Sc₄AsTeSeS (Imma), Imma-ordered, unlike-pair fraction 50% by HSE06 (remark: doubtful: it includes the strain energy of another functional's geometry) → E − E(P2/m ordering) 1.478 meV per atom
Ga₂BPAs₂ (Imm2), under biaxial strain of +2% in the (001) plane by TASK → electron effective mass 0.29 m_0
Al₄GaIr₅ (P4/mmm) by r2SCAN → electronic density of states near the Fermi level (within about 0.2 eV) 0.272 states/eV per atom
PtSn₂VS₈ (P2/m), -1.2% strain applied along the [100] axis by rev-vdW-DF2 → magnetization M 0.08 μB per atom
Co₄EuP₃ (P4/mmm) by PBEsol → polycrystalline transverse sound velocity 3.294 km s⁻¹, Debye temperature from elastic constants 460.1 K
Ba2AgLiTe2F2 (P-4m2), +4.5% shear strain between [001] and [100] by HSE06 → theoretical lowest direct bandgap 2.920 eV, E_strain 4.212 meV per atom, shear stress τ 1.197 GPa
Cd₂GaFe₅ (P4/mmm) by PBEsol → calculated density 8.817 g/cm³, mean nearest-neighbour (NN) spacing 2.529 angstrom, unit-cell parameter a 6.176 angstrom, cell parameter along the c axis 5.667 angstrom, mean distance d_avg of the 8 nearest atoms from the Cd site 2.654 angstrom
Mo2WRu4Co (C2/m), at 2.5 GPa by PET-MAD-S 1.6 (machine-learned potential) → V/N 13.9 Å³ per atom
Ta7W (Cmmm), -2% uniaxial strain along [100] by PBEsol → electronic density of states near the Fermi level (within about 0.2 eV) 1.155 states/eV per atom, E_strain 3.673 meV per atom, σ_uniaxial (tensile > 0) -3.472 GPa
InCuSiTe₄ (I4̄) by MACE-MPA-0 (machine-learned potential) → heat of formation -0.21 eV per atom
SrB₂PtO₆ (R3̄), under biaxial strain of -3.6% in the (0001) plane by TASK → electron effective mass 2.29 m_0
Al₅GaP₄As₂ (Cm) by PET-OMAD-S+D3(BJ) (machine-learned potential) → V/N 20.6 Å³ per atom
VRuFe2 (P4/mmm) by PBEsol+SOC → magnetization M 0.55 μB per atom
copper zinc germanium selenide (Pmn2₁), under biaxial strain of +1.6% in the (100) plane by PET-OMAD-S (machine-learned potential) → V/N 21.8 Å³ per atom [observed: unstrained Cu2ZnGeSe4 (I-42m): volume = 21.73 Å³/atom (diffraction)]
GaBP₂ (R3m) by PBEsol → lowest ω_opt(Γ) (< 0 if imaginary) 70.52 cm^-1
C2H3AuClN (P21/m), at 1.5 GPa by HSE06+D3(BJ) → lowest ω_opt(Γ) (< 0 if imaginary) 28.56 cm^-1
Zr₂BP (Cmcm) by PBEsol → V/N 16.0 Å³ per atom
Nb2Ta5 (R-3m), on the lattice of Nb2W5 by AM05 → theoretical bandgap energy 0.00 eV
Ag₂Ni₄Mg₅Li₇ (Cm), under biaxial strain of +1% in the (001) plane by HSE06 → electronic density of states near the Fermi level (within about 0.4 eV) 0.318 states/eV per atom
CrIr3 (Pm-3m) by BLYP → magnetization M 0.33 μB per atom
Co₄IrTi (F4̄3m) by vdW-DF (remark: doubtful: it includes the strain energy of another functional's geometry) → heat of formation -0.16 eV per atom
Al₄Nb₂Y (I4/mmm) by r2SCAN → bulk modulus B0 120 GPa
Al₄PbBaS₈ (P422) by HSE06 → V/N 24.4 Å³ per atom
Fe2Co2Sn (R-3m) by PBEsol → bulk modulus B0 182 GPa
Mg₂SiGeO₆ (P1), +0.75% strain applied along the [001] axis by r2SCAN (remark: doubtful) → hole eff. mass (directional harmonic avg.) 1.690 m_0
LaIr2AsSi (I4mm) by AM05 → electronic density of states near the Fermi level (within about 0.2 eV) 0.366 states/eV per atom
RhCu7 (Fm-3m), +2% biaxial strain in the (001) plane by OFR2 → electronic density of states near the Fermi level (within about 0.2 eV) 0.449 states/eV per atom
K4TlInCl6 (C2/m), +1.5% biaxial strain in the (010) plane, other dimensions held by HSE06 → theoretical bandgap energy 4.32 eV
Al₄In₂P₃Sb₃ (P3m1), under biaxial strain of -3% in the (0001) plane by SCAN0 → theoretical lowest direct bandgap 0.964 eV
Pt₂La₃Ge₂ (Immm) by HSE06 → V/N 25.4 Å³ per atom
Mg₈SeTe₇ (Pmm2), +4.5% axial strain along [010] at fixed cross-section by HSE06 → theoretical lowest direct bandgap 2.772 eV, hole eff. mass (directional harmonic avg.) 0.481 m_0, E_strain 11.97 meV per atom, σ_uniaxial (tensile > 0) 2.536 GPa
SnGeSi₆ (I4̄) by r2SCAN → hole eff. mass (directional harmonic avg.) 0.190 m_0